Calculated properties

According to DFT-PBEsol, Hg6SSe5 (R3, rhombohedral) (lattice fixed to that of Cd6SSe5) has a shear modulus (Hill average) of 12.91 GPa, a Young's modulus (Hill average) of 36.00 GPa, an elastic constant C11 of 74.86 GPa, an elastic constant C12 of 51.46 GPa, an elastic constant C13 of 42.83 GPa and an elastic constant C33 of 86.57 GPa.

At the MACE-MPA-0 (machine-learned potential) level, BaSrSb (barium strontium antimonide) (Imm2, orthorhombic) shows a shear modulus (Hill average) of 15.58 GPa and a Young's modulus (Hill average) of 39.05 GPa.

At the DFT-PBEsol level, rock-salt lead monotelluride (Fm-3m, cubic) shows a shear modulus (Hill average) of 27.25 GPa, a Young's modulus (Hill average) of 67.99 GPa, an elastic constant C11 of 126.0 GPa, an elastic constant C12 of 4.31 GPa and an elastic constant C44 of 14.83 GPa. In experiments on it, the shear modulus is 23.1 GPa, the Young's modulus is 54.1 GPa (rock salt, ultrasonic sound velocity), the C11 is 107.95 GPa (altaite, 298 K), the C12 is 7 GPa (single crystal, 300 K) and the C44 is 13.4 GPa (NaCl structure, single crystal, 298 K, ultrasonic).

At the EAM (force field) level, intermetallic TiTaW2 (Pmmm, orthorhombic) shows a shear modulus (Hill average) of 95.96 GPa, a Young's modulus (Hill average) of 249.7 GPa, a Poisson's ratio (Hill average) of 0.301, a longitudinal speed of sound in a polycrystal of 4.773 km/s, a transverse speed of sound in a polycrystal of 2.546 km/s and an elastic Debye temperature of 331.1 K.